DFT results

Rb2CdZn2Se4 [Ibam] by r2SCAN -> density 4.69 g/cm³, energy above competing phases 7 meV/atom, cohesive energy 2.79 eV/atom
ScSbO$_4$ [P2/c, #13] by r2SCAN -> volume 11.7 Å³/atom
TlSb$_2$I$_3$ [C2/m, #12], (20$\bar{3}$) facet by r²SCAN+rVV10 -> surface energy 0.19 J/m2
RhHoGe$_2$ [Immm, #71] by r2SCAN -> bulk modulus 125 GPa
ZrBiO$_4$ [P$\bar{1}$, #2] by r2SCAN -> lattice thermal conductivity in its best direction at 300 K by the Boltzmann equation in r2SCAN 2.51 W/(m K)
ZnLi$_2$Te$_2$ [Fdd2, #43], (010) facet by r²SCAN+rVV10 -> ionization energy 5.81 eV
MgTeO$_4$ [Cmmm, #65], temperature: 300, grain: 20 by Boltzmann equation in r²SCAN -> mean lattice thermal conductivity at 300 K by the Boltzmann equation in r2SCAN 30.29 W/(m K), lattice thermal conductivity in its worst direction at 300 K by the Boltzmann equation in r2SCAN 11.01 W/(m K), ratio of the best direction's lattice thermal conductivity to the worst's at 300 K by the Boltzmann equation in r2SCAN 4.54, mean width of the phonons, as a share of their frequency, at 300 K by the Boltzmann equation in r2SCAN 1.00 %, share of the lattice thermal conductivity that is tunnelling between modes at 300 K by the Boltzmann equation in r2SCAN 1.00 %, mean lattice thermal conductivity in r2SCAN at 300 K in grains of 20 nm 9.2 W/(m K)
sillimanite (Al$_2$SiO$_5$) [Pnma, #62] by r²SCAN, at 300 K with vibrations -> volume at 300 K with vibrations by r2SCAN 10.47 Å³ per atom; vs experiment: volume = 10.35 Å³/atom (diffraction)
half-Heusler NiScSb [F$\bar{4}$3m, #216], temperature: 300 by HSE06 -> lattice thermal conductivity in its best direction at 300 K by the Boltzmann equation in HSE06 14.43 W/(m K), mean lattice thermal conductivity with one isotope of each element at 300 K by the Boltzmann equation in HSE06 14.94 W/(m K), share of the heat-carrying phonons' scattering that is by four-phonon collisions at 300 K by the Boltzmann equation in HSE06 4.0 %, free path beyond which half of the heat is carried at 300 K by the Boltzmann equation in HSE06 43.6 nm, lattice thermal conductivity along a at 300 K by the Boltzmann equation in HSE06 14.43 W/(m K), lattice thermal conductivity along b at 300 K by the Boltzmann equation in HSE06 14.43 W/(m K); vs experiment: thermal conductivity = 8.1 W/(m K) (295 K, measured total)
Pt5SbSe3 [Pc] by r2SCAN -> volume 19.4 Å³/atom
Pd$_3$BaGe$_2$ [P6/mmm, #191] by PBEsol -> net magnetic moment 0.00 μB/atom
Ga$_2$MgSiAs$_4$ [I$\bar{4}$2m, #121] by HSE06 -> calculated least direct gap 1.55 eV, calculated band gap with spin-orbit coupling 1.47 eV